Simulation summary

| Crystal | Space group | System | measured | Method | Result |
|---|---|---|---|---|---|
| rhombohedral ordered Mg<sub>0.4</sub>Zn<sub>0.6</sub>S<sub>0.8</sub>Se<sub>0.2</sub> | R3m | +3% biaxial strain in the (0001) plane | - | PBEsol | strain along the (0001) plane normal -2.321 % |
| monoclinic H2 K1 O3 P1 S1 | Cm | +0.5% biaxial strain in the (010) plane | - | PBEsol | maximum distance from P to its first-shell neighbors 1.582 Å; strain along the (010) plane normal -0.281 % |
| trigonal Al1 N2 W1 | P-3m1 | - | - | PBEsol | mean atomic volume 9.2 Å³/atom |
| alpha-Fe | - | - | shear modulus 82 GPa (polycrystal, electrolytic), Young's modulus 206 GPa (commercially pure), C11 237 GPa (bcc, 250 K) | PBEsol | near-Fermi-level density of states (DOS, window half-width ≈ 0.2 eV) 0.948 states/eV per atom; mean Fermi speed 4.143 10⁵ m/s; degree of spin polarisation around E<sub>F</sub> 45.17 %; G<sub>H</sub> 103.2 GPa; Young's modulus (Voigt–Reuss–Hill average) 268.8 GPa; elastic constant C<sub>11</sub> 330.1 GPa |
| CaZrPd4Bi2 | R-3m | +0.5% biaxial strain in the (0001) plane | - | PBEsol | unit-cell parameter a 4.792 Å; unit-cell edge length c 23.87 Å; density 10.23 g/cm3; average nearest-neighbor distance ⟨d<sub>NN</sub>⟩ 2.781 Å; shortest bond length from Bi to its first coordination sphere 2.801 Å; maximum distance from Bi to its first-shell neighbors 3.459 Å |
| trigonal ordered In<sub>0.5</sub>Ga<sub>0.5</sub>P<sub>0.5</sub>As<sub>0.5</sub> | P3m1 | -3% uniaxial strain along [0001] | - | PBEsol | strain energy 9.121 meV per atom; uniaxial stress (tension positive) -3.985 GPa |
| anatase-type ZrO<sub>2</sub> | - | - | ZrO2 (P21/c): volume 11.73 Å³/atom (298 K, diffraction) | LDA | mean atomic volume 13.9 Å³/atom |
| rutile NbO<sub>2</sub> | - | - | NbO2 (distorted rutile (alpha), I41/a): bulk modulus 236 GPa (single crystal, ultrasonic measurements) | PBEsol | bulk modulus B<sub>0</sub> 254 GPa |
| Zn4GeSi3N8 | P-4 | +0.8% biaxial strain in the (110) plane | - | r2SCAN | strain energy 1.738 meV per atom; half-trace of the in-plane stress tensor (compression negative) 3.472 GPa |
| B2 PdIn | - | - | band gap 0 eV (B2, a metal, no gap) | rSCAN | calculated E<sub>gap</sub> 0.00 eV |
| Nb1 S4 W1 | - | nanosheet, +2% biaxial strain in its plane | - | CHGNet 0.3.0 (machine-learned potential) | strain energy 7.800 meV per atom; avg. in-plane σ<sub>2D</sub> (tension > 0) 2.013 N/m |
| rhombohedral Al1 Ni1 | R-3m | - | - | EAM (force field) | frequency of the lowest Γ-point optical mode (negative values denote imaginary frequencies) 196.0 cm-1 |
| MgY4ScOs2 | R-3m | at 4.5 GPa | - | PBE | (V − V<sub>0</sub>)/V<sub>0</sub> -4.740 % |
| Sb2Se3 | Pnma | - | smallest direct gap 1.17 eV (orthorhombic, 298 K) | r2SCAN+D3(BJ) | calculated smallest direct gap 1.016 eV |
| tetragonal Ge6 Si5 Sn1 | P-4m2 | +1.12% shear strain between [110] and [001] | - | PBE | m<sub>h</sub>* (harmonic average over directions) 0.101 m_e; strain energy 0.532 meV per atom; shearing stress 0.659 GPa |
| Fe2SeTe | - | sheet | - | HSEsol | max. atomic spin moment m<sub>s</sub> 3.025 Bohr magnetons |